Computed values

PET-MAD-S 1.6 (machine-learned potential) predicts that ordered In0.6Al0.2Ga0.2P0.6As0.4 (Cm, No. 8) has a polycrystalline longitudinal sound velocity of 4.885 km s⁻¹, a transverse wave speed cT in a polycrystalline solid of 2.721 km s⁻¹ and a Debye temperature from elastic wave velocities of 310.6 K. GGA-PBEsol predicts that Ti3SiC4 (P-43m) has a polycrystalline longitudinal sound velocity of 8.060 km s⁻¹, a transverse wave speed cT in a polycrystalline solid of 3.557 km s⁻¹ and a Debye temperature from elastic wave velocities of 518.5 K. GGA-PBEsol gives As1 Ga2 In1 P2 (Cm, No. 8) a polycrystalline longitudinal sound velocity of 5.184 km s⁻¹, a transverse wave speed cT in a polycrystalline solid of 2.953 km s⁻¹ and a Debye temperature from elastic wave velocities of 345.7 K. r²SCAN+D3(BJ) predicts that cubic CaSnO3 has a polycrystalline longitudinal sound velocity of 7.577 km s⁻¹, a transverse wave speed cT in a polycrystalline solid of 4.240 km s⁻¹ and a Debye temperature from elastic wave velocities of 599.3 K. Measurements on CaSnO3 (orthorhombic, Pnma) find a longitudinal speed of sound of 6.97 km/s (polycrystal) and a transverse speed of sound of 4.02 km/s (polycrystal). PET-OMat-S (machine-learned potential) predicts that Ir has a polycrystalline longitudinal sound velocity of 5.311 km s⁻¹, a transverse wave speed cT in a polycrystalline solid of 3.122 km s⁻¹ and a Debye temperature from elastic wave velocities of 422.3 K. In experiments on it, the longitudinal speed of sound is 5.38 km/s (298 K), the transverse speed of sound is 3050 m/s, or 3.05 km/s (fcc) and the Debye temperature is 420 K (calorimetric, fit of specific heat). GGA-PBEsol predicts that CdO (Fm-3m) has a polycrystalline longitudinal sound velocity of 5.051 km s⁻¹, a transverse wave speed cT in a polycrystalline solid of 2.427 km s⁻¹ and a Debye temperature from elastic wave velocities of 346.4 K. Experimentally, it has a Debye temperature of 415 K (cubic). GGA-PBEsol gives B1 C3 Ta8 (P422, No. 89) a polycrystalline longitudinal sound velocity of 5.538 km s⁻¹, a transverse wave speed cT in a polycrystalline solid of 3.141 km s⁻¹ and a Debye temperature from elastic wave velocities of 443.8 K. GGA-PBEsol predicts that Mg2SiO4 (Fd-3m) has a polycrystalline longitudinal sound velocity of 9.838 km s⁻¹, a transverse wave speed cT in a polycrystalline solid of 5.794 km s⁻¹ and a Debye temperature from elastic wave velocities of 905.5 K. As measured, Mg2SiO4 (Fd-3m) has a longitudinal speed of sound of 9.79 km/s (ringwoodite (γ), single crystal, isotropic aggregate average), a transverse speed of sound of 5.77 km/s (ringwoodite, anhydrous) and a Debye temperature of 904 K (spinel, 298 K, from elastic constants, from room-temperature elastic moduli). LDA predicts that ordered Ca3Si0.5Ge0.5N (Fm-3m, No. 225) has a polycrystalline longitudinal sound velocity of 6.525 km s⁻¹, a transverse wave speed cT in a polycrystalline solid of 3.869 km s⁻¹ and a Debye temperature from elastic wave velocities of 465.3 K. GGA-PBEsol predicts that ordered Mg0.5Zn0.5SiAs2 (I-4, No. 82) has a polycrystalline longitudinal sound velocity of 5.252 km s⁻¹, a transverse wave speed cT in a polycrystalline solid of 2.869 km s⁻¹ and a Debye temperature from elastic wave velocities of 337.9 K. MACE-MPA-0+D3(BJ) (machine-learned potential) predicts that Al3 As2 In3 P2 Sb2 (Cm, No. 8) has a polycrystalline longitudinal sound velocity of 4.679 km s⁻¹, a transverse wave speed cT in a polycrystalline solid of 2.383 km s⁻¹ and a Debye temperature from elastic wave velocities of 267.8 K. MACE-MPA-0 (machine-learned potential) gives ordered AlSb0.75As0.25 (P-43m, No. 215) a polycrystalline longitudinal sound velocity of 4.747 km s⁻¹, a transverse wave speed cT in a polycrystalline solid of 2.568 km s⁻¹ and a Debye temperature from elastic wave velocities of 280.6 K.